Simulation summary

r2SCAN+U predicts that CsFe2F6 [C2/m] has a cell volume per atom of 16.1 Å3/atom. As measured, CsFe2F6 (Pnma) has a volume of 15.69 Å³/atom (298 K, diffraction).
r2SCAN+U+rVV10 gives LiSrMnCl6 [C2] a mean local plus induced spin moment per Mn atom of 4 μ_B.
r²SCAN predicts that Ta5Mo4Cr [P4/mmm] has a cell volume per atom of 16.3 Å3/atom.
r²SCAN gives Ag3PSe4 [P-43n] an electron effective mass m* of 0.17 m0.
r²SCAN gives BaN4 [P-1] a λ_dip (reflectance) of 410 nm and a reflectance at the dip of 23 %.
r²SCAN predicts that ScZn2 [P6_3/mmc] has a 3d-projected electron count per Sc site in the occupied bands of 2.2, a centroid of the occupied Sc 3d PDOS (E_F = 0) of -1.56 eV, a 3d-projected electron count per Zn site in the occupied bands of 10 and a centroid of the occupied Zn 3d PDOS (E_F = 0) of -7.47 eV.
r2SCAN+rVV10 predicts that AgInTeS [Cc] has a B/G ratio of 3.60, a longitudinal speed of sound of 3.51 km/s, a transverse sound velocity of 1.58 km/s, an average elastic wave velocity v_m of 1.79 km/s, a Debye temperature T_D of 174 K and a minimum lattice contribution to the thermal conductivity of 0.40 W/mK.
r²SCAN gives Mn3Ni2RhAs3 [Amm2] an electric field gradient V_zz at Ni of -1.68 ×10²¹ V/m², an asymmetry parameter η of the Ni EFG tensor of 0.31, a modulus of the nickel nuclear quadrupole coupling e²Qq/h of 6.59 MHz, a highest pure quadrupole resonance frequency of nickel of 3.35 MHz, an electric field gradient V_zz at Rh of 0.83 ×10²¹ V/m² and an asymmetry parameter η of the Rh EFG tensor of 0.60.